First-principles data

cubic CaNa10Sn12 [I-43m] / r2SCAN / gap slope with pressure: 23.8 meV/GPa / theoretical gap slope with log volume: -0.56 eV / theoretical least direct gap slope with log volume: -0.60 eV / hydrostatic bulk modulus: 23.6 GPa
Ca3Fe2Ge3O12 garnet / r2SCAN+U / gap slope with pressure: 7.9 meV/GPa / theoretical gap slope with log volume: -1.11 eV / theoretical least direct gap slope with log volume: -0.99 eV / log moment slope with log volume: 0.00 / hydrostatic bulk modulus: 141 GPa
orthorhombic BaSnSr [Pnma] / r2SCAN / gap slope with pressure: -277 meV/GPa / theoretical gap slope with log volume: 4.92 eV / theoretical least direct gap slope with log volume: 4.62 eV / hydrostatic bulk modulus: 17.8 GPa
rhombohedral AlCrS6Sc2 [R3] / r2SCAN / gap slope with pressure: 14.6 meV/GPa / theoretical gap slope with log volume: -1.35 eV / theoretical least direct gap slope with log volume: -0.73 eV / log moment slope with log volume: 0.37 / hydrostatic bulk modulus: 92.1 GPa
Sr3SiO5 [P4/ncc] / r2SCAN / gap slope with pressure: 81.5 meV/GPa / theoretical gap slope with log volume: -4.80 eV / theoretical least direct gap slope with log volume: -4.85 eV / hydrostatic bulk modulus: 58.9 GPa
tetragonal Bi2Cu2HfO4S2 [I4/mmm] / r2SCAN / gap slope with pressure: 31.2 meV/GPa / theoretical gap slope with log volume: -3.77 eV / theoretical least direct gap slope with log volume: -6.10 eV / hydrostatic bulk modulus: 121 GPa
SrNiPdO4 [Imma] / r2SCAN+U / gap slope with pressure: -11.5 meV/GPa / theoretical gap slope with log volume: 1.15 eV / log moment slope with log volume: -0.03 / hydrostatic bulk modulus: 101 GPa
trigonal F6SnSr [P312] / r2SCAN / gap slope with pressure: 41.6 meV/GPa / theoretical gap slope with log volume: -0.93 eV / theoretical least direct gap slope with log volume: -1.00 eV / hydrostatic bulk modulus: 22.4 GPa
zircon terbium vanadate / r2SCAN (remark: 4f levels left out) / gap slope with pressure: 7.6 meV/GPa / theoretical gap slope with log volume: -1.07 eV / theoretical least direct gap slope with log volume: -1.07 eV / hydrostatic bulk modulus: 141 GPa [observed: bulk modulus 122 GPa (zircon, powder, 300 K, high-pressure synchrotron XRD)]
monoclinic manganese phosphorus triselenide (MnPSe3) [C2/m] / r2SCAN+rVV10 / gap slope with pressure: -128 meV/GPa / theoretical gap slope with log volume: 3.16 eV / theoretical least direct gap slope with log volume: 2.40 eV / log moment slope with log volume: 0.08 / hydrostatic bulk modulus: 24.7 GPa [observed: MnPSe3 (R-3): bulk modulus 35 GPa (powder, high-pressure XRD equation of state)]
orthorhombic Br6Pb4Se [Imm2] / r2SCAN+rVV10 / gap slope with pressure: 24.0 meV/GPa / theoretical gap slope with log volume: -0.70 eV / theoretical least direct gap slope with log volume: -0.77 eV / hydrostatic bulk modulus: 29.2 GPa
monoclinic C10H12S3 [C2/m] / r2SCAN+rVV10 / gap slope with pressure: -39.2 meV/GPa / theoretical gap slope with log volume: 0.44 eV / theoretical least direct gap slope with log volume: 0.53 eV / hydrostatic bulk modulus: 11.3 GPa
In2GeS4 [Pnma] / r2SCAN / gap slope with pressure: 95.4 meV/GPa / theoretical gap slope with log volume: -4.09 eV / theoretical least direct gap slope with log volume: -4.09 eV / hydrostatic bulk modulus: 42.9 GPa
triclinic C19H14N2 [P-1] / r2SCAN+rVV10 / gap slope with pressure: -133 meV/GPa / theoretical gap slope with log volume: 1.53 eV / theoretical least direct gap slope with log volume: 1.57 eV / hydrostatic bulk modulus: 11.5 GPa
monoclinic molybdenum oxytetrafluoride (MoOF4) [P2_1/c] / r2SCAN+rVV10 / gap slope with pressure: -62.1 meV/GPa / theoretical gap slope with log volume: 1.04 eV / theoretical least direct gap slope with log volume: 0.92 eV / hydrostatic bulk modulus: 16.8 GPa
perovskite terbium scandate / r2SCAN (remark: 4f levels left out) / gap slope with pressure: 9.7 meV/GPa / theoretical gap slope with log volume: -1.72 eV / theoretical least direct gap slope with log volume: -1.72 eV / hydrostatic bulk modulus: 178 GPa
monoclinic F6InIr [C2/m] / r2SCAN+rVV10 / gap slope with pressure: 3.1 meV/GPa / theoretical gap slope with log volume: -0.12 eV / theoretical least direct gap slope with log volume: -0.12 eV / hydrostatic bulk modulus: 39.6 GPa
NaCd2Zn2As3 [R-3m] / r2SCAN / gap slope with pressure: 90.3 meV/GPa / theoretical gap slope with log volume: -3.79 eV / theoretical least direct gap slope with log volume: -3.79 eV / hydrostatic bulk modulus: 41.9 GPa
monoclinic Br2F10Ge [P2_1/c] / r2SCAN+rVV10 / gap slope with pressure: -11.9 meV/GPa / theoretical gap slope with log volume: 0.24 eV / theoretical least direct gap slope with log volume: 0.18 eV / hydrostatic bulk modulus: 20.4 GPa
trigonal AsBaO6V [P312] / r2SCAN / gap slope with pressure: -4.9 meV/GPa / theoretical gap slope with log volume: 0.51 eV / theoretical least direct gap slope with log volume: 0.51 eV / hydrostatic bulk modulus: 104 GPa
ScZn3P3 [P63/mmc] / r2SCAN / gap slope with pressure: -16.4 meV/GPa / theoretical gap slope with log volume: 1.41 eV / theoretical least direct gap slope with log volume: 1.28 eV / hydrostatic bulk modulus: 86.0 GPa
V4O5(AsO4)2 [P1] / r2SCAN / gap slope with pressure: -7.3 meV/GPa / theoretical gap slope with log volume: 0.78 eV / theoretical least direct gap slope with log volume: 0.48 eV / log moment slope with log volume: 0.24 / hydrostatic bulk modulus: 107 GPa
tetragonal Ba2F2SnTe2 [P-4m2] / r2SCAN+rVV10 / gap slope with pressure: -48.7 meV/GPa / theoretical gap slope with log volume: 1.98 eV / theoretical least direct gap slope with log volume: 1.06 eV / hydrostatic bulk modulus: 40.7 GPa
monoclinic RbCe(SO4)2·H2O [P2_1/c] / r2SCAN+U / gap slope with pressure: -3.4 meV/GPa / theoretical gap slope with log volume: 0.10 eV / theoretical least direct gap slope with log volume: 0.09 eV / log moment slope with log volume: 0.02 / hydrostatic bulk modulus: 28.9 GPa